{"compound": "Sr2Sb2O7", "space_group": "Cmc21", "method": "the learned potential PET-MAD, at its own relaxed structure and not DFT's", "equilibrium volume predicted by a machine-learned interatomic potential [Å³/atom]": 14.01, "MLFF-predicted E_form after MLFF relaxation [eV per atom]": -2.207, "formation energy with respect to competing phases, with relaxations and energies from the same ML interatomic potential [meV/atom]": 119}
{"compound": "Ba3ZrO5", "space_group": "C2", "method": "r2SCAN", "V/N [Å³/atom]": 18.1}
{"compound": "Sc4Mg3Ag3", "space_group": "P63/mmc", "method": "r2SCAN", "enthalpy of formation [eV per atom]": -0.10}
{"compound": "sellaite (MgF2)", "method": "r2SCAN", "V/N [Å³/atom]": 10.8, "observed": "volume 10.73 Å³/atom (diffraction)"}
{"compound": "CrVO3", "space_group": "R-3", "method": "r2SCAN+U", "enthalpy of formation [eV per atom]": -2.44}
{"compound": "Fe3Co4Al", "space_group": "P4/mmm", "method": "r2SCAN", "shear modulus [GPa]": 121, "Young's modulus [GPa]": 304}
{"compound": "RuSiO6", "space_group": "P-3", "method": "r2SCAN+U+rVV10", "theoretical density [g cm⁻³]": 3.08, "energy above the lowest-energy combination of other phases [meV/atom]": 190}
{"compound": "Mn2HgGa", "space_group": "P4/mmm", "method": "r2SCAN", "enthalpy of formation [eV per atom]": -0.05}
{"compound": "LiScGeS4", "space_group": "P4122", "method": "r2SCAN+rVV10", "net spin moment [Bohr magnetons per atom]": 0.00}
{"compound": "Ba2ZnSb2", "space_group": "Ibam", "method": "r2SCANh", "enthalpy of formation [eV per atom]": -1.13}
{"compound": "B6O", "space_group": "R-3m", "method": "r2SCAN+rVV10", "bulk modulus B_0 [GPa]": 238, "observed": "bulk modulus 223 GPa (ceramic, 298 K, with <1% boron, extrapolated to zero porosity)"}
{"compound": "RbPO3", "space_group": "Cmcm", "method": "r2SCAN", "shear modulus [GPa]": 11, "Young's modulus [GPa]": 28}
{"compound": "Mn2Fe5", "space_group": "P-1", "method": "r2SCAN", "bulk modulus B_0 [GPa]": 122}
{"compound": "Cd3ZnCr8S16", "space_group": "P63mc", "method": "r2SCAN", "V/N [Å³/atom]": 19.0}
{"compound": "Sr3Co2Ni4P6 (012)", "space_group": "Immm", "method": "r2SCAN", "work function φ [eV]": 4.22}
{"compound": "CoSnNbO6", "space_group": "P2", "method": "r2SCAN+U+rVV10", "V/N [Å³/atom]": 11.1}
{"compound": "rhombohedral Cr2S3", "method": "r2SCAN", "remark": "the magnetic order is undecided", "net spin moment [Bohr magnetons per atom]": 0.00}
{"compound": "Al2GeSiTe6", "space_group": "P31m", "method": "r2SCAN+rVV10", "net spin moment [Bohr magnetons per atom]": 0.00}
{"compound": "GaAlTeSe2", "space_group": "Cc", "method": "G₀W₀@r2SCAN (with r2SCAN's spin-orbit coupling added)", "calculated direct QP gap (G₀W₀+SOC) [eV]": 1.89, "calculated difference between the direct and fundamental band gaps (G0W0+SOC) [eV]": 0.09}
{"compound": "VGa", "space_group": "P4/mmm", "system": "no spin", "method": "r2SCAN", "V/N [Å³/atom]": 13.7}
{"compound": "Ti2MnFeRuCu", "space_group": "P4/nmm", "method": "r2SCAN", "theoretical density [g cm⁻³]": 7.52, "energy above the lowest-energy combination of other phases [meV/atom]": 70, "energy of cohesion [eV per atom]": 4.90, "DOS at E_F [per eV per atom]": 0.56}
{"compound": "CoAuSe2", "space_group": "R-3m", "method": "r2SCAN+rVV10", "enthalpy of formation [eV per atom]": -0.25}
{"compound": "Tl4SnS3", "space_group": "Cc", "method": "r2SCAN+rVV10", "enthalpy of formation [eV per atom]": -0.43}
{"compound": "In3O4", "space_group": "P21/c", "method": "r2SCAN", "enthalpy of formation [eV per atom]": -1.71}